| crystal | symmetry | case | method | remark | result | lab value |
|---|---|---|---|---|---|---|
| NiPd | Pm-3m, No. 221 | at 1.5 GPa | DFT (PBEsol) | - | lattice parameter along the a axis 2.926 Å; theoretical density 10.95 g cm⁻³; average distance from each atom to its closest neighbor 2.534 Å; mean bond length between the Pd site and its 8 nearest neighbours 2.534 Å | - |
| fcc Ir | Fm-3m, No. 225 | - | DFT (r2SCAN) | - | C44 277.5 GPa; Poisson's ratio νH in the Hill approximation 0.238; longitudinal wave speed cL in a polycrystal 5.574 km/s; polycrystalline transverse sound velocity 3.267 km/s; θD from elastic constants 445.3 K | C44 = 270 GPa (0 K), Poisson's ratio = 0.26, longitudinal speed of sound = 5380 m/s (fcc, 293 K), transverse speed of sound = 3050 m/s, or 3.05 km/s (fcc), Debye temperature = 420 K (calorimetric, fit of specific heat) |
| CsCu2Cl3 | Cmcm, No. 63 | +4.5% biaxial strain in the (001) plane, other dimensions held | DFT (r2SCAN) | doubtful | harmonic mean of the directional hole effective masses 5.048 m_e | - |
| LiVF3 | R-3, No. 148 | -1% biaxial strain in the (0001) plane | WC | doubtful | electron effective mass 4.72 m_e | - |
| wurtzite InN | - | - | DFT-LDA | - | heat of formation -0.21 eV per atom | formation enthalpy = -4.8 kcal/mol (298 K) |
| InAl5P6 | P31m | - | PBE+D3(BJ) | - | mean atomic volume 21.0 Å^3/atom | - |
| BaPbHf2O6 | Pmm2, No. 25 | - | MACE-MPA-0 (machine-learned potential) | - | mean atomic volume 14.8 Å^3/atom | - |
| CdZnSe2 | P63mc, No. 186 | - | DFT (PBE) | - | heat of formation -0.64 eV per atom | - |
| Hf6CN5 | C2/m, No. 12 | - | optB88-vdW | - | calculated energy band gap 0.00 eV | - |
| HfSnSi2O8 | P2 | -1% biaxial strain in the (010) plane | DFT-LDA | - | calculated energy band gap 3.25 eV | - |
| SnGeO4 | Pmn21, No. 31 | +1.5% uniaxial strain along [100], other dimensions held | DFT (PBE) | - | electron effective mass 0.16 m_e | - |
| AuPdSnBi | P3m1, No. 156 | on the lattice of AuCuSnBi | DFT (PBEsol) | - | DOS within ~0.2 eV of EF 0.450 states/eV per atom; direction-averaged Drude plasma frequency 7.050 eV; Drude ħω_p (ab-plane component) 7.559 eV; Drude plasma frequency for light polarized along c 5.902 eV; orientationally averaged ρλ figure of merit 9.789 10⁻¹⁶ Ω m²; ab-plane ρ × λ 8.591 10⁻¹⁶ Ω m² | - |
| beta-MoGe2 | I4/mmm | - | DFT (PBE) | - | mean atomic volume 15.3 Å^3/atom | MoGe2 (Pnma): volume = 15.65 Å³/atom (diffraction) |
| B4AsSb3 | Amm2 | - | DFT (PBEsol) | without LO-TO splitting | highest Γ-point phonon frequency 664 1/cm | - |
| Zr5CN4 | C2/m, No. 12 | +1.6% biaxial strain in the (100) plane, other dimensions held | DFT (PBEsol) | - | DOS within ~0.2 eV of EF 0.309 states/eV per atom; energy relative to the unstrained structure 11.34 meV atom⁻¹; average of the two in-plane principal stresses (tension taken as positive) 9.302 GPa | - |
| CeRu2Si2 | I4/mmm, No. 139 | - | DFT (PBE) | - | lowest optical phonon frequency at Γ (imaginary shown as negative) 121.5 1/cm | - |
| LaSc2S4I | P4/mmm, No. 123 | - | DFT (r2SCAN) | - | θD from elastic constants 236.8 K | - |
| Co4C2AsCl | P-6m2 | at 2 GPa | DFT (r2SCAN) | - | mean atomic volume 10.7 Å^3/atom | - |
| GeSi3O8 | C2 | - | PW91 | - | harmonic mean of the directional hole effective masses 2.354 m_e | - |
| GeTaCSn | P3m1, No. 156 | - | revPBE | doubtful: it includes the strain energy of another functional's geometry | heat of formation 0.59 eV per atom | - |
| TaNbCo6 | P4/mmm, No. 123 | - | DFT-LDA | - | DOS within ~0.2 eV of EF 0.990 states/eV per atom | - |
| CdZn3S2Te2 | Cmm2, No. 35 | - | DFT (PBE) | - | mean atomic volume 26.3 Å^3/atom | - |
| Al2AsSb | R3m, No. 160 | +2% biaxial strain in the (11-20) plane | DFT-LDA | - | calculated energy band gap 0.31 eV | - |
| YScO3 | P63/mmc, No. 194 | +1.6% uniaxial strain along [1-100] | DFT (PBE) | - | lattice parameter along the a axis 3.620 Å; lattice parameter c 12.33 Å; theoretical density 4.364 g cm⁻³; average distance from each atom to its closest neighbor 2.119 Å; minimum first-shell distance around O 2.072 Å; longest center-to-vertex distance in the O coordination polyhedron 2.326 Å | unstrained YScO3 (perovskite, Pnma): density = 4.931 g/cm³ (from unit-cell volume) |
| Ga2AlN3 | P3m1 | -1.2% uniaxial strain along [11-20] | DFT-LDA | - | electron effective mass 0.24 m_e | - |
| Fe2PBr | R-3m, No. 166 | at 6 GPa | DFT (PBEsol) | - | mean atomic volume 13.8 Å^3/atom | - |
| HfTiNi2Sn2 | Pmn21, No. 31 | +1.5% biaxial strain in the (100) plane | HSE03 | - | calculated lowest direct bandgap 0.336 eV | - |
| MnFe4B2P | I4/mcm | -1.5% biaxial strain in the (100) plane | CHGNet 0.3.0 (machine-learned potential) | - | energy relative to the unstrained structure 2.043 meV atom⁻¹; average of the two in-plane principal stresses (tension taken as positive) -2.090 GPa | - |
| ScNbO2 | R-3m, No. 166 | - | MACE-MPA-0 (machine-learned potential) | - | C44 112.7 GPa; Poisson's ratio νH in the Hill approximation 0.341; longitudinal wave speed cL in a polycrystal 7.989 km/s; polycrystalline transverse sound velocity 3.921 km/s; θD from elastic constants 584.0 K | - |
| nitratine (NaNO3) | - | -0.75% biaxial strain in the (0001) plane | DFT (PBEsol) | - | lowest optical phonon frequency at Γ (imaginary shown as negative) 65.31 1/cm; one-third of the trace of the high-frequency dielectric tensor 2.285; n∞ (orientational average) 1.512; refractive index difference ne − no -0.231 | unstrained NaNO3 (calcite type, R-3c): size of the birefringence = 0.25 (single crystal, optically negative); unstrained NaNO3 (nitratine, R-3c): refractive index = 1.5 (at 589 nm, mean refractive index) |
| HfZrO4 | P-4m2, No. 115 | +1.6% biaxial strain in the (001) plane | DFT (PBE) | doubtful | lowest optical phonon frequency at Γ (imaginary shown as negative) -52.56 1/cm | - |
| PtB | Pnma, No. 62 | on the lattice of CoB | DFT (PBEsol) | - | DOS within ~0.2 eV of EF 0.214 states/eV per atom | - |